Calculations on monoclinic Hf<sub>3</sub>ZrSe<sub>8</sub> (space group P2/m) with PBE+D3(BJ) yield a volume of 24.3 Å³ per atom.
With PET-OMAD-S (machine-learned potential), we obtain for beta-WP<sub>2</sub> a volume of 14.5 Å³ per atom. Experimentally, it has a volume of 14.64 Å³/atom (diffraction).